Q: What does HSE06@PBE give for Hf5N8Si (space group I-4)?
A: The calculated band-gap energy is 2.70 eV.

Q: What does GGA-PBEsol give for VOSe (space group Cmmm) (-2.4% uniaxial strain along [100])?
A: The distance from selenium to the furthest atom in its first coordination sphere is 2.524 Å and the ⟨ε_⊥⟩ is 0.637 %.

Task: estimate the SevenNet-0 (machine-learned potential) result for GeHfO8Si2 (space group I-4m2) (remark: without LO-TO splitting).
Answer: highest optical phonon frequency at Γ 1026 cm^-1

Q: What does GGA-PBE give for IrS4V (space group P21/c) (at 5 GPa) (remark: doubtful)?
A: The density of states N(E) averaged over approximately E_F ± 0.4 eV is 0.455 states/eV per atom.

Q: What does GGA-PBEsol give for As2GaIn (space group P3m1)?
A: The average volume per atom is 25.4 Å³/atom.

Task: estimate the GGA-PBE result for CuMo (space group P4/mmm).
Answer: bulk modulus 197 GPa

Q: What does PET-MAD-S 1.6 (machine-learned potential) give for a sheet of SnCdO2 (remark: without LO-TO splitting)?
A: The highest optical phonon frequency at Γ is 529 cm^-1.

Q: What does optB86b-vdW give for CSiSnZr (space group P3m1)?
A: The density of states N(E) averaged over approximately E_F ± 0.4 eV is 0.463 states/eV per atom.

Task: estimate the r²SCAN+rVV10 result for NbSi4W (space group Amm2).
Answer: density of states N(E) averaged over approximately E_F ± 0.2 eV 0.533 states/eV per atom

Task: estimate the GGA-PBEsol result for B3 aluminum antimonide.
Answer: Poisson's ratio (Hill) 0.270, Vickers hardness (empirical model) 4.459 GPa, polycrystalline P-wave velocity 4.738 km s⁻¹, transverse sound velocity v_t of the polycrystalline aggregate 2.661 km s⁻¹ and elastic Debye temperature θ_D 284.9 K
In experiments on it, the Poisson's ratio is 0.268 (isotropic average of measured elastic constants), the Knoop hardness is 400 kgf/mm², the longitudinal speed of sound is 4.85 km/s (298 K), the transverse speed of sound is 2.84 km/s and the Debye temperature is 292 K.

Q: What does GGA-PBE give for VPt2Pd (space group P21/m)?
A: The lattice parameter along the a axis is 4.824 Å, the unit cell dimension b is 5.481 Å, the c-axis lattice parameter is 9.157 Å and the cell angle beta (conventional cell) is 100.9 °.

Task: estimate the GGA-PBE result for cubic BaZrO3 (space group Pm-3m) (+3% biaxial strain in the (001) plane).
Answer: strain energy 24.55 meV atom⁻¹ and avg. in-plane stress (+ = tension) 8.315 GPa

Q: What does PBE+U give for InO6Si2V (space group C2/c)?
A: The average volume per atom is 12.3 Å³/atom.

Q: What does GW (G0W0 from PBE) give for tetragonal perovskite barium titanate (-1.2% uniaxial strain along [110])?
A: The calculated E_g (direct) is 3.757 eV.
In experiments on unstrained BaTiO3 (P4mm), the smallest direct gap is 3.05 eV (298 K, optical absorption).

Task: estimate the LDA result for BrIIn2 (space group Cm) (-2% biaxial strain in the (001) plane).
Answer: calculated band-gap energy 0.60 eV

Task: estimate the GGA-PBEsol result for Ba4O12Sn2TiZr (space group I4/mmm) (+1% biaxial strain in the (100) plane).
Answer: average volume per atom 14.1 Å³/atom